First-principles data

revTPSS gives AlB5P6 [Amm2] (remark: doubtful: it includes the strain energy of another functional's geometry) an energy of formation of 0.15 eV/atom.
In experiments on unstrained Ba2ClCuO2 (R-3m), the volume is 24.99 Å³/atom (diffraction). PET-OMat-S (machine-learned potential) gives Ba₂ClCuO₂ [R3̄m] ((0001) biaxial strain, ε = +1%) a volume of 26.2 Å³/atom.
PBE+D3(BJ) predicts that AgAu₂Cl₈Li [P1̄] has a volume of 23.3 Å³/atom.
MACE-MPA-0 (machine-learned potential) gives AlSc2Ga3N6 [P3m1] (-2% uniaxial strain along [0001]) a volume of 10.0 Å³/atom.
DFT-HSE06 gives SiBr4 [P21/c] (+1.5% uniaxial strain along [001]) a calculated band gap of 5.30 eV.
DFT-PBE predicts that GaO₄TlZn [R3m] (uniaxial strain ε = +2% along [112̄0]) has a calculated band gap of 0.30 eV.
In experiments on unstrained Co2P (Pnma), the volume is 10.92 Å³/atom (diffraction). SevenNet-0 (machine-learned potential) gives orthorhombic Co₂P (uniaxial strain ε = -2.25% along [001]) a volume of 10.6 Å³/atom.
DFT-PBE gives Cd5S2SeTe2 [R3m] (-1% biaxial strain in the (0001) plane) a calculated band gap of 0.00 eV.
rev-vdW-DF2 predicts that AlBP₂ [C2/m] (under an applied pressure of 2 GPa) has a volume of 14.3 Å³/atom.
DFT-PBEsol predicts that KBiHf2O6 [Amm2] (at 5 GPa) has a mean electron mass of 1.03 m_e.
DFT-PBEsol predicts that Cd₂O₆SnTi [R3] ((0001) biaxial strain, ε = -1.6%) has a volume of 12.2 Å³/atom.
r2SCAN+D3(BJ) predicts that ReS₄W [P2₁/m] has a density of states within about 0.4 eV of the Fermi level of 0.294 states/eV per atom.
DFT-r2SCAN predicts that a 2D sheet of HfS₃ has an electron affinity of 4.75 eV.
HSEsol gives H₆Li₂O₁₀SSe [P1] ((010) biaxial strain, ε = +0.8%) a calculated band gap of 6.05 eV.
Experiment gives O3SrZr (Pnma) a formation enthalpy of -1767.3 kJ/mol (298 K). DFT-r2SCAN predicts that tetragonal O₃SrZr [I4/mcm] (remark: doubtful: it includes the strain energy of another functional's geometry) has an energy of formation of -3.63 eV/atom.
DFT-PBE gives Ba3ZnP2O [P4/mmm] a lattice constant a of 4.602 Å, a lattice constant c of 10.51 Å, a density of 4.142 g/cm³ and a mean distance to the nearest neighbour of 2.511 Å.